With MACE-MPA-0 (machine-learned potential), we obtain for InS (space group F-43m) (at 1.5 GPa) an enthalpy relative to the I4/mmm structure of 247.3 meV/atom.

Calculations on trigonal WMo2S2Te4 (space group P3m1) (uniaxial strain ∥ [11-20]: +2%) with HSE06+D3(BJ) yield a calculated band gap of 0.00 eV.

Calculations on tetragonal Ce2Pt4ZnSn3 (space group P-4m2) (-0.75% (110) biaxial strain) with PET-OMat-S (machine-learned potential) yield a volume of 22.1 Å³ per atom.

Calculations on skutterudite CeRu4Sb12 with WC (remark: doubtful: it includes the strain energy of another functional's geometry) yield a formation energy of -0.35 eV per atom.

With SevenNet-0 (machine-learned potential), we obtain for rhombohedral SbGaN2 (space group R-3m) a formation energy of 0.59 eV per atom.

With rev-vdW-DF2, we obtain for orthorhombic GaAlNBi (space group Pmn21) (+3.6% (010) biaxial strain) a volume of 20.9 Å³ per atom.

Calculations on trigonal TaW4MoAs6 (space group P3m1) (uniaxial strain ∥ [0001]: +1.6%) with r²SCAN yield a lattice constant a of 3.025 Å, a lattice constant c of 26.72 Å, a density of 11.46 g/cm³, a mean distance to the nearest neighbour of 2.543 Å, a shortest distance from W to its first shell of neighbours of 2.530 Å and a longest distance from W to its first shell of neighbours of 2.572 Å.

When unstrained PbO (P4/nmm) is measured, the volume is 19.83 Å³/atom (295 K, diffraction). With r²SCAN+rVV10, we obtain for litharge (plumbous oxide) (uniaxial strain ∥ [110]: -2%) a volume of 19.8 Å³ per atom.

Experimentally, unstrained La3InN (Pm-3m) has a volume of 26.96 Å³/atom (diffraction). Calculations on antiperovskite La3InN (space group Pm-3m) (+1.5% (001) biaxial strain) with PBEsol yield a volume of 26.6 Å³ per atom.

Calculations on tetragonal MgPd4Au4 (space group I4/mmm) with EAM (force field) yield a volume of 16.3 Å³ per atom.

With optB88-vdW, we obtain for orthorhombic MoP2 (molybdenum diphosphide) (space group Cmc21) (remark: doubtful: it includes the strain energy of another functional's geometry) an energy relative to the C2/m structure of -38.70 meV/atom.

Calculations on monoclinic IrNiCu2 (space group C2/m) (+2% (100) biaxial strain) with r²SCAN+rVV10 yield a calculated band gap of 0.00 eV.

With MACE-MPA-0 (machine-learned potential), we obtain for trigonal Si3GeSn2 (space group P3m1) a formation energy of 0.13 eV per atom.

Calculations on tetragonal WOBr4 (tungsten tetrabromide oxide) (space group I4) (-2.25% (001) biaxial strain) with HSE06 yield a calculated smallest direct gap of 1.728 eV.

With HSE06+D3(BJ), we obtain for trigonal NbW3S3Se5 (space group P3m1) (at 2 GPa) a density of states within about 0.4 eV of the Fermi level of 0.165 states/eV per atom.

Calculations on orthorhombic HfSi2O6 (space group C222) (at 10 GPa) with mBJ (remark: doubtful) yield a hole mass (harmonic mean over directions) of 2.034 m_e.